compound  symmetry  system  functional  remark  result  measured
AlB3PSbAs2  Cm  -  r²SCAN  -  ΔE_f 0.07 eV per atom  -
Ti4Fe3Pd  P4/mmm  -  r²SCAN+rVV10  doubtful  DOS within ~0.4 eV of E_F 0.723 states/eV per atom; spin polarisation in the vicinity of the Fermi level -6.70 %; largest atomic spin magnetic moment 1.995 Bohr magnetons  -
TaWNi12Ga2  I4/mmm  -  r²SCAN  -  DOS within ~0.4 eV of E_F 0.532 states/eV per atom; energy of mixing ΔE_mix (reference states: WNi6Ga and TaNi6Ga, both in space group P4/mmm) -3.284 meV per atom  -
Cd2HgO3  R-3m  (11-20) surface, 5.1 Å film  r²SCAN+rVV10  -  E_vac − E_CBM 4.48 eV  -
Sc3Au2Cu  P4/mmm  (110) face, slab thickness = 4.7 Å  r²SCAN+rVV10+SOC  -  DOS within ~0.2 eV of E_F 0.714 states/eV per atom  -
TaPd2  Immm  (100) face, slab thickness = 5.7 Å  GGA-PBEsol  -  DOS within ~0.2 eV of E_F 1.213 states/eV per atom  -
Cd3Hg2SeTe4  R3m  Cl replacing Te (next to 1 Cd and 3 Hg), 1 out of 16  HSE  -  substitution energy 0.15 eV  -
TaMo3CN3  P3m1  neutral antisite C on the N sublattice (site 2 of 3), 32 atoms/cell  vdW-DF3-opt2  -  DOS within ~0.4 eV of E_F 0.316 states/eV per atom  -
ZrBi  P4/nmm  -  r²SCAN  -  volume 25.9 Å^3/atom  ZrBi (Cmcm): volume 24.80 Å³/atom (293 K, diffraction)
LiPb2Cl5  P1  -  GGA-PBEsol  -  volume 28.7 Å^3/atom  -
orthorhombic CaNbO3  -  (001) face, slab thickness = 10.9 Å  GGA-PBEsol  -  surface formation energy 1.34 J m-2  -
Zr5ZnSn3  P63/mcm  Ga replacing Sn, 1 out of 12  rMS-RPBEl  -  DOS within ~0.4 eV of E_F 0.736 states/eV per atom  -
Gd2Si2O7  P21/c  (010) face, slab thickness = 11.0 Å  HISS  -  ionization potential 7.81 eV  -
SrPdSb  -  (11-20) film, thickness: approx. 9 Å, indexing: ordered cell, substitution: Bi for outermost Sb  BLYP  -  work function 3.24 eV  -
ordered Ta2Ge0.5Si0.5  P4/mcc  (101) face, slab thickness = 5.9 Å  r²SCAN  -  average nearest-neighbor distance ⟨d_NN⟩ 2.569 Å; film thickness t from the outermost nuclear positions 4.591 Å; minimum distance between any two atoms 2.479 Å  -
ordered Ta0.5Nb0.5S2  C2/m  -  PET-OMat-S (machine-learned potential)  doubtful: it includes the strain energy of another functional's geometry  ΔE_f -1.03 eV per atom  -
ordered PbS0.2Te0.8  C2/m  neutral Cu interstitial, 30-atom supercell, referenced to the pure elements  MACE-MPA-0 (machine-learned potential)  -  energy of formation 0.47 eV  -
NiHfP2  P4/nmm  neutral C interstitial, 32-atom supercell, referenced to the pure elements  HSE  doubtful: it includes the strain energy of another functional's geometry  energy of formation 3.55 eV  -
Y3AsS2  P-3m1  (10-10) face, slab thickness = 13.6 Å  vdW-DF2  doubtful: it includes the strain energy of another functional's geometry  surface formation energy 1.09 J m-2  -
ordered PbS0.25Se0.75  C2/m  (010) face, slab thickness = 6.4 Å  HSE  -  surface formation energy 0.47 J m-2  -
KAsS3  P21  neutral vacant As site, 30-atom supercell, referenced to the pure elements  BLYP+D3(BJ)  doubtful: it includes the strain energy of another functional's geometry  energy of formation 1.94 eV  -
α-SnSe  -  sheet, number of layers: 3  rev-vdW-DF2  -  reciprocal of the direction-averaged inverse hole effective mass 0.203 m_e  -
BaMnP  P4/nmm  (100) surface, 9.4 Å film  MS1  -  DOS within ~0.2 eV of E_F 0.446 states/eV per atom; spin polarisation in the vicinity of the Fermi level -0.36 %; largest atomic spin magnetic moment 2.863 Bohr magnetons  -
SrAu2Zn2  P4/nmm  -  GAM  doubtful: it includes the strain energy of another functional's geometry  ΔE_f -0.15 eV per atom  -
VTe4  Cccm  neutral vacant Te site, 30 atoms/cell  GGA-PBEsol  doubtful  M_tot per cell 0.246 Bohr magnetons; largest atomic spin magnetic moment 0.514 Bohr magnetons  -
Cd5ZnS6  R3  -  r²SCAN  -  cell length a 7.108 Å; lattice constant c 20.04 Å  -
CdZn5O6  C222  neutral vacant O site (next to 1 Cd and 3 Zn), 24-atom supercell, referenced to the pure elements  MS-B86bl  doubtful: it includes the strain energy of another functional's geometry  energy of formation 2.67 eV  -
Zr2PdAl  P4/mmm  (110) face, slab thickness = 6.4 Å  LDA  doubtful: it includes the strain energy of another functional's geometry  surface formation energy 1.93 J m-2  -
BaGeAs2  I-42d  -  LDA  doubtful: it includes the strain energy of another functional's geometry  ΔE_f -0.57 eV per atom  -
Sc2Pd2Ge  C2/c  (100) face, slab thickness = 8.5 Å  r²SCAN  -  average nearest-neighbor distance ⟨d_NN⟩ 2.607 Å; film thickness t from the outermost nuclear positions 6.746 Å; minimum distance between any two atoms 2.563 Å  -
MgCd7Si4  P-43m  -  GGA-PBEsol  -  ΔE_f 0.15 eV per atom  -
tetragonal CsO2  I4/mmm  (001) surface, 7.1 Å film  rev-vdW-DF2  doubtful: it includes the strain energy of another functional's geometry  surface formation energy 0.19 J m-2  -